Calculated properties

DFT (PBE) predicts that the (110) ScTaFe surface in Fmmm (4.5 Å film) (remark: doubtful) has a mean density of states in a window of roughly ±0.2 eV centred on EF of 1.120 states/eV per atom.
r2SCAN meta-GGA predicts that V_Ni× (site 4 of 4) in FePtPd₂Ni₄ in Pmm2 (under -0.5% of biaxial strain in the (010) plane ({100} on the underlying tetragonal axes), 32-atom cell, from the pure elements) (remark: doubtful: it includes the strain energy of another functional's geometry) has a defect formation enthalpy ΔHf of 1.3 eV.
DFT (PBE) predicts that As_S (4-fold site) in disodium tetrasulfide in I4̄2d (1 in 16) has a substitutional energy of 1.7 eV.
DFT (PBE) gives the (001) tritantalum pentanitride surface in Cmcm (15.5 Å film) a conduction band minimum below the vacuum level of 3.6 eV.
DFT (PBE) predicts that V_O× (next to 2 Ge and 2 Mg) in magnesium metagermanate in R32 (40-atom cell) (remark: doubtful) has a calculated widest band gap in the vicinity of the Fermi level of 1.530 eV. Measurements on undoped MgGeO3 (Pbca) find an optical gap of 5.68 eV (polycrystal, 295 K, diffuse reflectance).
DFT (PBE) gives a neutral W vacancy (14-fold site) in NbW2Mo2 in I4mm (25-atom cell) a mean outward relaxation of the nearest neighbours around the defect of -0.019 Å and a largest atomic shift in the host crystal of 0.059 Å.
DFT (PBEsol) predicts that Zn_Sn in LiCdSn in P6₃/mmc (25% Zn) has a mean density of states in a window of roughly ±0.4 eV centred on EF of 0.218 states/eV per atom.
MACE-MPA-0 (machine-learned potential) gives Si_B in c-boron nitride (1 in 27) a substitutional energy of 3.2 eV.